[revPBE] SnI2, two-dimensional crystal: theoretical lowest direct bandgap = 2.490 eV
[BLYP] ordered Mg0.25Zn0.75O (No. 25), (001) in-plane biaxial strain of -3%: theoretical lowest direct bandgap = 1.360 eV [experimental value: Mg0.25Zn0.75O (alloy, wurtzite, P63mc): band gap 3.8 eV (film, 300 K, optical absorption)]
[HSE06] BiSbSe3 (No. 8) (remark: doubtful: the step to a band edge, which was taken from another method's bands, may not hold here): theoretical lowest direct bandgap = 0.641 eV
[PBEsol+D3(BJ)] CdCl2 (No. 164): theoretical lowest direct bandgap = 3.467 eV [experimental value: CdCl2 (R-3m): band gap 6.4 eV (single crystal, near-normal-incidence reflectance)]
[B3LYP] ordered Hf0.5Ti0.5O2 (No. 59): theoretical lowest direct bandgap = 4.068 eV
[HSE06@PBE] HfMg4SiO8 (No. 12), external pressure of 16 GPa: theoretical lowest direct bandgap = 5.521 eV
[PBE0@PBE] SnGe2Si3N8 (Pm), +3.6% biaxial strain in the (001) plane, other dimensions held: theoretical lowest direct bandgap = 4.202 eV
[LDA] ZrPbO3 (No. 38): theoretical lowest direct bandgap = 2.757 eV
[HSE06@PBE] ordered GaAs0.5P0.5 (No. 8), [001] axis strained uniaxially by +1%: theoretical lowest direct bandgap = 1.855 eV [experimental value: GaAs0.5P0.5 (alloy, F-43m): smallest direct gap 2.04 eV (polycrystal, 1e+17 carriers per cm³, 300 K, electroreflectance)]
[PW91] PbLi2Sb2O7 (No. 139): theoretical lowest direct bandgap = 0.928 eV
[LAK] ordered Ba0.5Sr0.5HfO3 (No. 65), [100] axis strained uniaxially by +1.5%: theoretical lowest direct bandgap = 4.593 eV
[B3PW91] BiPbSbSe4 (No. 160) (remark: doubtful: the step to a band edge, which was taken from another method's bands, may not hold here): theoretical lowest direct bandgap = 0.370 eV
[PBE0] α-Bi2SeO5 (Aem2), +0.8% biaxial strain in the (001) plane (remark: doubtful: the step to a band edge, which was taken from another method's bands, may not hold here): theoretical lowest direct bandgap = 4.785 eV
[rSCAN] NaCl-type AgCl, [110] axis strained uniaxially by -1.5%: theoretical lowest direct bandgap = 3.667 eV [experimental value: unstrained AgCl (Fm-3m): smallest direct gap 5.15 eV]
[r2SCAN+D3(BJ)] ordered In0.75Ga0.25Se (No. 156), (0001) in-plane biaxial strain of +2%: theoretical lowest direct bandgap = 0.360 eV
[PBE] Mg4Zn3O7 (Imm2), +1% biaxial strain in the (010) plane: theoretical lowest direct bandgap = 2.207 eV